CaCdSn [P31m], neutral vacant Sn site (next to 3 Ca and 6 Cd), 27-atom simulation cell by LDA => mean outward NN displacement Δr around the defect -0.151 angstrom, largest displacement magnitude among host-lattice atoms 0.182 angstrom
Fe3Sn [P63/mmc], (0001) facet, d_slab = 4.3 Å by PBEsol => mean nearest-neighbour distance 2.453 angstrom, extent of the slab's atomic coordinates along the surface normal 2.956 angstrom, minimum nearest-neighbour distance 2.358 angstrom
SiGe2N4 [P21/m], (010) surface, 4.5 Å film by PET-OMAD-S (machine-learned potential) => surface energy γ 2.4 J m⁻²
ordered Ga0.2Al0.6In0.2Sb [Cm] by PET-OMAD-S (machine-learned potential) => aggregate compressional wave velocity V_P 4.146 km s⁻¹, transverse wave speed c_T in a polycrystalline solid 2.310 km s⁻¹, Θ_D (elastic) 246.5 K
TeSe5 [C2] by PBEsol => E_form 0.0 eV/atom
ordered Si0.5Ge0.5 [C2/m], (001) facet, d_slab = 20.1 Å, hydrogen termination by LDA (remark: doubtful: it includes the strain energy of another functional's geometry) => surface energy referenced to the bulk and molecular H2 0.144 J m⁻²
CaGeN2 [I-42d] by LDA => E_form -1.0 eV/atom
In2GaTe4 [P3m1], free-standing 2D crystal, layer count 2 by PBE+D3(BJ) => cleaving energy 0.3 J m⁻²
L10 iron palladium by RPBE => near-Fermi-level density of states (DOS, window half-width ≈ 0.2 eV) 0.612 states/eV per atom, ⟨v_F⟩ 4.850 10⁵ m/s, electron spin polarization in an energy window around E_F -57.23 %, largest atomic spin magnetic moment 2.887 μB [experiment: ordered moment 3.01 μB (for Fe, extrapolated from room temperature to 0 K, by neutron diffraction)]
w-BN [P63mc], (10-10) surface, 19.9 Å film by PBE => electron affinity (EA) 2.6 eV [experiment: BN (cubic, F-43m): electron affinity -0.3 eV]
Mn2SbPSe6 [R3] by r2SCAN (remark: doubtful: it includes the strain energy of another functional's geometry) => E_form -0.4 eV/atom
W2MoSi6 [C222], (001) facet, d_slab = 19.8 Å by LDA => work function φ 4.5 eV
lanthanum cuprate [Cmce] by PBE => a-axis length 5.342 angstrom, cell parameter along the b axis 13.15 angstrom, c-axis lattice parameter 5.579 angstrom [experiment: a = 5.356 Å (X-ray powder diffraction, on the paper's own axes)]
BaSrTe4O12 [Amm2] by r2SCAN => E_form -1.6 eV/atom
Cu3Au-type PtCu3, (111) facet, d_slab = 10.8 Å by PBEsol (remark: doubtful: it includes the strain energy of another functional's geometry) => surface energy γ 1.7 J m⁻²
scandium, (111)-cut slab, t ≈ 8 Å, outermost Sc atoms replaced with Ti by PBE => calculated bandgap energy 0.0 eV
Ca2MnFeSi2 [P-4m2], Ni substitutional on Fe, 1 in every 4 substituted by PBEsol => near-Fermi-level density of states (DOS, window half-width ≈ 0.4 eV) 0.695 states/eV per atom, electron spin polarization in an energy window around E_F -16.63 %, net μ_spin per cell 10.51 μB, largest atomic spin magnetic moment 2.058 μB
Ti3Co2NiSi2Ge [Pm] by WC => near-Fermi-level density of states (DOS, window half-width ≈ 0.4 eV) 0.793 states/eV per atom
ordered Ta0.5Nb0.5C [P-6m2], biaxially strained by +1.5% in the (0001) plane by TPSS => near-Fermi-level density of states (DOS, window half-width ≈ 0.4 eV) 0.783 states/eV per atom
RuRhAl2 [P4/mmm], (110) facet, d_slab = 4.2 Å by PW91 => work function φ 4.8 eV
ordered Cd0.75Zn0.25Te0.5S0.5 [Cmm2] by LDA => calculated bandgap energy 0.4 eV
zirconium diselenide, free-standing 2D crystal by PBEsol => ionisation energy 5.5 eV
Ga4Al3As7 [R3m], Sn substitutional on Al (site 2 of 3), 1 in every 9 substituted by r2SCAN+rVV10 (remark: doubtful) => net μ_spin per cell 0.355 μB, largest atomic spin magnetic moment 0.052 μB
potassium metaantimonate [R-3], Mo substitutional on Sb, 1 in every 8 substituted by HSE06@PBE => calculated max. energy gap near E_F 2.653 eV, calculated HOMO-LUMO energy gap ΔE_HL 1.405 eV, net μ_spin per cell 1 μB, largest atomic spin magnetic moment 0.669 μB
ordered Mo3Ga0.5Al0.5 [Pm-3] by PW91 => near-Fermi-level density of states (DOS, window half-width ≈ 0.4 eV) 0.440 states/eV per atom
β′-molybdenum trioxide, vanadium substitutional on Mo (site 2 of 2), 1 in every 8 substituted by PBEsol => a-axis length 7.301 angstrom, cell parameter along the b axis 7.575 angstrom, c-axis lattice parameter 10.72 angstrom, average bond length at the dopant site (6 nearest neighbors) 1.910 angstrom, change in average atomic volume -0.699 %
rock-salt cesium bromide [Fm-3m] by PBE0 => calculated max. energy gap near E_F 6.247 eV, calculated HOMO-LUMO energy gap ΔE_HL 6.247 eV [experiment: CsBr (Pm-3m): band gap 7.3 eV]
trirutile-type magnesium tantalate by PBEsol => a-axis length 4.715 angstrom, c-axis lattice parameter 9.162 angstrom, ρ 7.861 g/cm³, mean nearest-neighbour distance 1.984 angstrom, minimum nearest-neighbour distance 1.967 angstrom [experiment: a = 4.714, c = 9.204 Å (300 K, powder X-ray diffraction)]
TaWN2 [P3m1], (11-20) facet, d_slab = 9.1 Å by PBEsol => extent of the slab's atomic coordinates along the surface normal 8.055 angstrom
HfTiN [Pmn21], neutral N interstitial, 24-atom cell by PBE => near-Fermi-level density of states (DOS, window half-width ≈ 0.4 eV) 0.505 states/eV per atom
ordered ZnS0.5Se0.5 [R3m], (11-20) facet, d_slab = 7.8 Å by HSE06@PBE => electron affinity (EA) 3.3 eV
Sc2AlN3 [Cmcm], (001) surface, 8.7 Å film by HSE06 => calculated bandgap energy 1.8 eV